{"compound": "YVO₄", "space_group": "No. 141", "method": "AM05", "theoretical largest energy gap near the Fermi level [eV]": 2.922, "theoretical HOMO-LUMO gap [eV]": 2.922, "lab value": "optical gap = 4.0 eV (absorption edge, approximate)"}
{"compound": "Y₃AlO₆", "space_group": "No. 36", "method": "MS-B86bl", "theoretical largest energy gap near the Fermi level [eV]": 4.959, "theoretical HOMO-LUMO gap [eV]": 4.959}
{"compound": "Na₅H₄F", "space_group": "No. 166", "method": "vdW-DF3-opt1", "theoretical largest energy gap near the Fermi level [eV]": 3.543, "theoretical HOMO-LUMO gap [eV]": 3.543}
{"compound": "zinc-blende InSb", "space_group": "No. 216", "system": "Mo at the In position, 1 in 16", "method": "HSE06", "remark": "doubtful: the k-mesh, or the interpolation on it, may be too coarse", "theoretical largest energy gap near the Fermi level [eV]": 0.392, "cell spin magnetic moment [Bohr magnetons]": 3, "maximum local spin moment [Bohr magnetons]": 1.848, "lab value": "undoped InSb (sphalerite, F-43m): band gap = 0.17 eV (300 K, direct)"}
{"compound": "sphalerite ZnTe", "system": "Ir at the Zn position, 1 in 16", "method": "DD-r²SCANH", "theoretical largest energy gap near the Fermi level [eV]": 1.314, "theoretical HOMO-LUMO gap [eV]": 1.314, "cell spin magnetic moment [Bohr magnetons]": 3, "maximum local spin moment [Bohr magnetons]": 1.569, "lab value": "undoped ZnTe (F-43m): band gap = 2.39 eV (2 K)"}
{"compound": "ordered Ga₀.₇₅Al₀.₂₅P", "space_group": "No. 24", "method": "PBEsol+D3", "theoretical largest energy gap near the Fermi level [eV]": 1.487, "theoretical HOMO-LUMO gap [eV]": 1.487}
{"compound": "BeCdSe₂", "space_group": "No. 33", "system": "Bi at the Se position (site 1 of 2), 1 in 16", "method": "DD-r²SCANH", "remark": "doubtful", "theoretical largest energy gap near the Fermi level [eV]": 1.166}
{"compound": "In₂Se₅", "space_group": "No. 1", "method": "LDA", "theoretical largest energy gap near the Fermi level [eV]": 0.830, "theoretical HOMO-LUMO gap [eV]": 0.830}
{"compound": "Ga₄Al₂BP₇", "space_group": "No. 160", "method": "LDA", "theoretical largest energy gap near the Fermi level [eV]": 0.720, "theoretical HOMO-LUMO gap [eV]": 0.720}
{"compound": "Li₂B₂S₅", "space_group": "No. 63", "method": "DD-RSH-CAM", "theoretical largest energy gap near the Fermi level [eV]": 4.524, "theoretical HOMO-LUMO gap [eV]": 4.524}
{"compound": "InAl3P2As2", "space_group": "R3m", "system": "Si substituting for P (next to 1 Al and 3 In), 1 in 8", "method": "HSE06", "remark": "doubtful", "theoretical largest energy gap near the Fermi level [eV]": 1.248, "cell spin magnetic moment [Bohr magnetons]": 0.000, "maximum local spin moment [Bohr magnetons]": 0.000}
{"compound": "Fr2KNiF6", "space_group": "I4/mmm", "system": "neutral H interstitial, 30-atom cell", "method": "HSE06", "remark": "doubtful", "theoretical largest energy gap near the Fermi level [eV]": 1.980}
{"compound": "GeS", "space_group": "P21/m", "system": "Pb substituting for Ge, 12.5% Pb", "method": "rSCAN", "theoretical largest energy gap near the Fermi level [eV]": 0.723, "theoretical HOMO-LUMO gap [eV]": 0.723, "lab value": "undoped GeS (orthorhombic, Pnma): band gap = 1.65 eV (direct)"}
{"compound": "Rb₁₄BaAu₅Br₁₀", "space_group": "No. 87", "method": "MS1", "theoretical largest energy gap near the Fermi level [eV]": 3.027, "theoretical HOMO-LUMO gap [eV]": 0.000}
{"compound": "SrHfO₃", "space_group": "No. 63", "method": "B3PW91", "theoretical largest energy gap near the Fermi level [eV]": 5.822, "theoretical HOMO-LUMO gap [eV]": 5.822, "lab value": "SrHfO3 (cubic perovskite, Pm-3m): band gap = 6.1 eV"}
{"compound": "M'-type YTaO₄", "method": "HISS", "theoretical largest energy gap near the Fermi level [eV]": 6.635, "theoretical HOMO-LUMO gap [eV]": 6.635, "lab value": "band gap = 5.1 eV (powder, absorption edge and luminescence excitation)"}
{"compound": "Li₃NbO₄", "space_group": "No. 13", "method": "TM", "theoretical largest energy gap near the Fermi level [eV]": 4.130, "theoretical HOMO-LUMO gap [eV]": 4.130}
{"compound": "ordered Sn₀.₁₈₇₅Si₀.₃₁₂₅Ge₀.₅", "space_group": "No. 6", "system": "B at the Si position (site 3 of 5), 1 in 10", "method": "HSE06", "theoretical largest energy gap near the Fermi level [eV]": 0.324, "theoretical HOMO-LUMO gap [eV]": 0.000}
{"compound": "tetragonal LaVO₄", "space_group": "No. 141", "system": "Pt at the vanadium position, 12.5% Pt", "method": "HSE06", "theoretical largest energy gap near the Fermi level [eV]": 2.063, "theoretical HOMO-LUMO gap [eV]": 2.063, "cell spin magnetic moment [Bohr magnetons]": 1, "maximum local spin moment [Bohr magnetons]": 0.347, "lab value": "undoped LaVO4 (monoclinic monazite, P21/c): band gap = 3.4 eV (powder, 300 K, diffuse reflectance)"}
{"compound": "SbAsO3", "system": "neutral Sb vacancy in a sheet, 30-atom cell", "method": "HSE06", "theoretical largest energy gap near the Fermi level [eV]": 2.835, "theoretical HOMO-LUMO gap [eV]": 1.910, "cell spin magnetic moment [Bohr magnetons]": 1, "maximum local spin moment [Bohr magnetons]": 0.229}
{"compound": "FeSbSe", "space_group": "No. 14", "method": "DD-r²SCANH", "theoretical largest energy gap near the Fermi level [eV]": 0.908, "theoretical HOMO-LUMO gap [eV]": 0.908}
{"compound": "BaNiO₃", "space_group": "No. 186", "system": "Co at the Ni position, 1 in 6", "method": "HSE06", "remark": "doubtful", "theoretical largest energy gap near the Fermi level [eV]": 2.503}
{"compound": "InAlAsSb", "space_group": "No. 160", "system": "Ga at the Al position, 1 in 7", "method": "HSE06", "theoretical largest energy gap near the Fermi level [eV]": 0.698, "theoretical HOMO-LUMO gap [eV]": 0.698}
{"compound": "Cd₄Hg₂Se₃Te₃", "space_group": "No. 156", "system": "Sb at the Hg position (next to 1 Se and 3 Te), 1 in 6", "method": "OFR2", "theoretical largest energy gap near the Fermi level [eV]": 0.288, "theoretical HOMO-LUMO gap [eV]": 0.000}
{"compound": "Ge₂Si₉C", "space_group": "No. 8", "method": "BLYP", "theoretical largest energy gap near the Fermi level [eV]": 0.593, "theoretical HOMO-LUMO gap [eV]": 0.593}
{"compound": "InGa₂Al₃N₆", "space_group": "No. 157", "method": "HSE06", "theoretical largest energy gap near the Fermi level [eV]": 3.463, "theoretical HOMO-LUMO gap [eV]": 3.463}
{"compound": "InGa2P3", "space_group": "P2", "system": "neutral Ga vacancy (site 2 of 3), 24-atom cell", "method": "r2SCAN", "theoretical largest energy gap near the Fermi level [eV]": 1.324, "theoretical HOMO-LUMO gap [eV]": 0.000}
{"compound": "Sc₂InGaN₄", "space_group": "No. 160", "system": "neutral N vacancy (next to 6 Sc), 32-atom cell", "method": "HSE06", "theoretical largest energy gap near the Fermi level [eV]": 1.221, "theoretical HOMO-LUMO gap [eV]": 0.000}
{"compound": "Tl₃FeCl₅", "space_group": "No. 69", "method": "HSE12s", "remark": "doubtful", "theoretical largest energy gap near the Fermi level [eV]": 3.852}
{"compound": "AlB₂N₂P", "space_group": "No. 119", "method": "HSE06", "theoretical largest energy gap near the Fermi level [eV]": 2.011, "theoretical HOMO-LUMO gap [eV]": 2.011}
{"compound": "NiRhF6", "space_group": "P312", "method": "HSE12s", "remark": "doubtful", "theoretical largest energy gap near the Fermi level [eV]": 2.659}
{"compound": "Al7P4As3", "space_group": "P1", "method": "r2SCAN", "theoretical largest energy gap near the Fermi level [eV]": 1.823, "theoretical HOMO-LUMO gap [eV]": 1.823}